Calculated properties

When LaI2 (I4/mmm) is measured, the volume is 35.81 Å³/atom (diffraction).
Task: estimate the PET-MAD-S 1.6 (machine-learned potential) result for lanthanum diiodide (LaI$_{2}$) (space group Fm$\bar{3}$m).
Answer: volume 39.6 Å^3/atom

Task: estimate the GGA-PBEsol result for PbS$_{3}$Ti (space group P4mm).
Answer: volume 22.9 Å^3/atom

As measured, FeS2 (Pnnm) has a volume of 13.61 Å³/atom (diffraction).
Q: What does GGA-PBEsol give for orthorhombic iron disulfide?
A: The volume is 13.0 Å^3/atom.

Task: estimate the GGA-PBEsol result for MoNW (space group I4$_{1}$md).
Answer: volume 11.8 Å^3/atom

Experiment gives SnTe (Fm-3m) a volume of 31.55 Å³/atom (diffraction).
Task: estimate the GGA-PBE result for rhombohedral tin telluride.
Answer: volume 33.7 Å^3/atom

Q: What does GGA-PBEsol give for CoNiSi$_{4}$ (space group R$\bar{3}$m)?
A: The volume is 12.6 Å^3/atom.

Task: estimate the GGA-PBEsol result for B2 CuY.
Answer: volume 20.1 Å^3/atom

In experiments on unstrained NiP4Si3 (I-42m), the volume is 17.22 Å³/atom (diffraction).
Task: estimate the GGA-PBEsol result for NiP$_{4}$Si$_{3}$ (space group I$\bar{4}$2m) (-4.5% biaxial strain in the (001) plane).
Answer: volume 16.4 Å^3/atom

Experiment gives GaN (P63mc) at ambient pressure a volume of 11.52 Å³/atom (diffraction).
Q: What does PBEsol+D3(BJ) give for gallium nitride (GaN) (at 8 GPa)?
A: The volume is 11.3 Å^3/atom.

Q: What does PET-OMAD-S (machine-learned potential) give for AlAsCW (space group P3m1)?
A: The volume is 16.1 Å^3/atom.

Q: What does GGA-PBEsol give for N$_{4}$Ti$_{2}$VZr (space group P4/mmm)?
A: The volume is 9.9 Å^3/atom.

Q: What does r²SCAN give for AlNi$_{2}$Zr (space group Fm$\bar{3}$m)?
A: The volume is 14.1 Å^3/atom.

Q: What does r²SCAN give for CdSb$_{2}$Zn$_{2}$ (space group P$\bar{3}$m1)?
A: The volume is 24.1 Å^3/atom.

Q: What does r²SCAN give for Mo$_{2}$TaW (space group Fm$\bar{3}$m)?
A: The volume is 16.2 Å^3/atom.

Experimentally, unstrained TiC (Fm-3m) has a volume of 10.13 Å³/atom (diffraction).
Task: estimate the PET-OMat-S (machine-learned potential) result for rock-salt titanium carbide (+0.8% biaxial strain in the (001) plane).
Answer: volume 10.3 Å^3/atom

Q: What does SevenNet-l3i5 (machine-learned potential) give for CVZr (space group R3m)?
A: The volume is 14.0 Å^3/atom.

Q: What does LDA give for γ-titanium aluminide (at 2 GPa)?
A: The volume is 15.1 Å^3/atom.

When NbC (Fm-3m) is measured, the volume is 11.16 Å³/atom (diffraction).
Q: What does GGA-PBEsol give for rock-salt niobium carbide (space group Fm$\bar{3}$m)?
A: The volume is 11.0 Å^3/atom.

Task: estimate the SCAN result for BInNSb (space group R3m).
Answer: volume 17.3 Å^3/atom

When Hf (P63/mmc) is measured, the volume is 22.38 Å³/atom (diffraction).
Q: What does GGA-PBEsol give for hcp Hf (space group P63/mmc)?
A: The volume is 21.6 Å^3/atom.

Q: What does GGA-PBE give for W2AgPt (space group Pmm2)?
A: The volume is 16.0 Å^3/atom.

Task: estimate the RPBE result for AlCu$_{3}$ (space group Pmmm).
Answer: volume 13.1 Å^3/atom

Q: What does GGA-PBEsol give for B2AsN (space group P-4m2)?
A: The volume is 9.5 Å^3/atom.

Q: What does GFN1-xTB (tight binding) give for zinc-blende beryllium selenide (space group F$\bar{4}$3m) (-0.75% biaxial strain in the (001) plane)?
A: The volume is 16.8 Å^3/atom.